DFT results

| Crystal | Symmetry | Case | Method | Remark | Average volume per atom [Å^3/atom] | experimental value |
|---|---|---|---|---|---|---|
| C15 Cr₂Ti | - | - | r2SCAN+rVV10 | - | 13 | Cr2Ti (P63/mmc): volume = 14.05 Å³/atom (diffraction) |
| YSiGe | P6/mmm | superlattice, 4/4 stacking | PET-OMAD-S (machine-learned potential) | - | 20 | - |
| Cd4SSeTe2 | I-4 | - | HSE06 | - | 31 | - |
| InTi₃ | Pmmn | - | MACE-MPA-0 (machine-learned potential) | - | 18 | - |
| SnCeO₄ | R3̄m | superlattice, 1/1 stacking | PBEsol+D3(BJ)+SOC | - | 12 | - |
| Sc4RuCuAgGa | R3m | 1 + 1 superlattice | PBEsol | - | 17 | - |
| Pb₃Sn₃Se₂Te₄ | Pm | - | HSE06 | - | 32 | - |
| L11 AgPt | - | - | vdW-DF-C09 | - | 16 | - |
| LaPd2SbP | P4/nmm | - | HSE06 | - | 20 | - |
| VMn₂Si | F4̄3m | - | SevenNet-0 (machine-learned potential) | - | 11 | - |
| MgZr2In | P4/mmm | - | r2SCAN | - | 22 | - |
| Nb2B3 | Cmcm | - | SevenNet-l3i5 (machine-learned potential) | - | 10 | - |
| CrVB₂ | Amm2 | superlattice, 1/1 stacking | PBEsol | - | 8 | - |
| SnHf₂ | I4/mcm | - | r2SCAN | - | 22 | - |
| PbSiGe6C2 | Imm2 | 1 + 1 superlattice | SevenNet-l3i5 (machine-learned potential) | - | 19 | - |
| Rh₂Ti | C2/m | - | r2SCAN | - | 14 | - |
| AlNi₂ZrY | Imm2 | - | PET-OMat-S (machine-learned potential) | - | 17 | - |
| Pt₅IrMo₂ | Amm2 | - | PET-OMat-S (machine-learned potential) | - | 15 | - |
| Pt₂CoMn | P4/mmm | - | PET-OMat-S (machine-learned potential) | not the ground state | 14 | - |
| GdKS₂ | R3̄m | - | PBEsol | - | 26 | volume = 26.20 Å³/atom (303 K, diffraction) |
| TiS | P63/mmc | - | r2SCAN | - | 15 | volume = 15.18 Å³/atom (diffraction) |
| Sn₂Ir | Fm3̄m | - | r2SCAN | - | 22 | volume = 21.22 Å³/atom (diffraction) |
| W₂B (tungsten hemiboride) | Pbcn | - | r2SCAN | - | 13 | W2B (I4/mcm): volume = 12.26 Å³/atom (diffraction) |
| delta-WN | P-6m2 | - | SevenNet-l3i5 (machine-learned potential) | - | 10 | volume = 10.23 Å³/atom (diffraction) |